GaAl2P2Sb (space group I-4m2, No. 119), -3.6% axial strain in the [001] direction | r2SCAN | theoretical band gap: 1.14 eV
Pd2PtSn (space group P4/mmm, No. 123), (001) biaxial strain, ε = -1.5% | LAK | theoretical band gap: 0.00 eV
antiperovskite Ti3AlC, under biaxial strain of +2.4% in the (001) plane, other dimensions fixed | mBEEF | theoretical band gap: 0.00 eV
Au2GeSSe2 (space group Imm2, No. 44) | r2SCAN+SOC | theoretical band gap: 0.00 eV
Ti3MoIr2 (space group Cmmm, No. 65) | HSE06 | theoretical band gap: 0.00 eV
Cu2SiO3 (space group Cmc2_1, No. 36), (100) biaxial strain, ε = +0.8% | HSE06+D3(BJ) | theoretical band gap: 2.80 eV
BaMg2O3 (space group Immm) | HSEsol | theoretical band gap: 4.61 eV
ordered W0.5Mo0.5S1.5Te0.5 (space group P3m1, No. 156), in the unit cell of WVS3Te | PBEsol | theoretical band gap: 0.00 eV
MgTe (space group F-43m) | LDA | theoretical band gap: 2.19 eV; vs experimental value: band gap = 3.5 eV (quoted in the Experimental column of Table 1)
lead(IV) oxide (space group Pnma, No. 62) | MS-B86bl | theoretical band gap: 0.00 eV; vs experimental value: PbO2 (β, P42/mnm): optical gap = 1.7 eV
TaPd5 (space group Cmmm), +2.4% biaxial strain in the (010) plane | HSE06 | theoretical band gap: 0.00 eV
SiSnO4 (space group Cmmm) | HSE06 | theoretical band gap: 4.15 eV
ordered In0.75Al0.25P0.5As0.5 (space group Amm2, No. 38) | PBEsol | theoretical band gap: 0.50 eV
AuCu4In2Sn (space group Pmm2, No. 25) | PBEsol | theoretical band gap: 0.00 eV
TiNbZn2 (space group P4/mmm, No. 123), +2% axial strain in the [100] direction | HSE06 | theoretical band gap: 0.00 eV
Hf2GaN (space group R3m), at 7.5 GPa | PBEsol | theoretical band gap: 0.00 eV
CrB-type niobium monoboride | r2SCAN+D3(BJ) | theoretical band gap: 0.00 eV; vs experimental value: band gap = 0 eV (a metal, no gap)
ordered In0.6Al0.4As (space group I-4m2, No. 119), in the unit cell of In3Al2P5 | LDA | theoretical band gap: 0.83 eV
Ti2PtSi2 (space group C2/m) | r2SCAN | theoretical band gap: 0.00 eV
Ba2Ag (space group I4/mmm) | rev-vdW-DF2 | theoretical band gap: 0.00 eV
PdPt (space group C2/m, No. 12) | HSE12s | theoretical band gap: 0.00 eV
AsPO2F6 (space group P-1, No. 2), pressurized to 2 GPa | HSE06+D3(BJ) | theoretical band gap: 7.45 eV
Ga6PN3Sb2 (space group Cm, No. 8) | r2SCAN+SOC | theoretical band gap: 0.00 eV
Y2CuTe (space group R3m, No. 160) | HSE06 | theoretical band gap: 0.00 eV